Compound; Space group; Theory; V/N [Å^3/atom]; experimental value
MgUF6; Fm-3m; r²SCAN; 18.1; -
CsIOF4; Pnma; r2SCAN+rVV10; 19.4; volume 20.71 Å³/atom (diffraction)
YMgCo2Ni2; Imm2; r²SCAN; 14.3; -
orthorhombic yttrium trifluoride; Pnma; HSE06; 12.4; volume 11.96 Å³/atom (diffraction)
YMoN3; C2/c; r2SCAN+rVV10; 14.3; -
Bi4SnTe7; P-3m1; r2SCAN+rVV10; 34.4; -
NaSrHfTaO6; Pc; r²SCAN; 12.8; -
BaMn6O12; C2/m; r2SCAN+U; 11.1; -
SrCa2Rh; Pnma; r²SCAN; 31.6; -
CaMgZnP2; P3m1; r2SCAN+rVV10; 20.0; -
CaZnSi2As4; I-4; HSE06; 24.1; -
BaZn2O3; Cmc21; PBEsol; 14.7; -
Ba3Fe3TaSi2O14; P321; r²SCAN; 14.5; -
cubic palladium diselenide; -; optB86b-vdW; 20.1; PdSe2 (Pbca): volume 21.20 Å³/atom (diffraction)
YSe5; Cmcm; r2SCAN+rVV10; 27.4; -
Ba2LaBiO6; C2/m; HSE06; 16.9; -